As2 Bi1 La4 Sb1 in P2/m, #10, uniaxial strain ε = -1.2% along [100] by DFT-PBEsol => cell volume per atom 31.1 Å^3/atom
Co1 Si1 Ti1 in P-62m, #189 by DFT-r2SCAN => cell volume per atom 12.7 Å^3/atom
HfPd2In in P4/mmm, +1.5% uniaxial strain along [100] by MS-PBEl => cell volume per atom 18.0 Å^3/atom
C6H2Cl2O4 in P21/c, at 3 GPa by PET-OMat-S+D3(BJ) (machine-learned potential) => cell volume per atom 10.7 Å^3/atom [experiment: C6H2Cl2O4 (P21/c) at ambient pressure: volume 12.31 Å³/atom (100 K, diffraction)]
Sr2AuZn in P21/m, +1.5% biaxial strain in the (001) plane by DFT-r2SCAN => cell volume per atom 30.7 Å^3/atom
Mg1 Ni5 Sn1 in P4/mmm, #123 by DFT-r2SCAN => cell volume per atom 13.3 Å^3/atom
Al2 Co1 Cr1 Pt2 Ti2 in P4mm, #99 by PET-OMat-S (machine-learned potential) => cell volume per atom 14.1 Å^3/atom
cubic Ba<sub>2</sub>BiTaO<sub>6</sub> in Fm-3m, #225 by revTPSS => cell volume per atom 16.0 Å^3/atom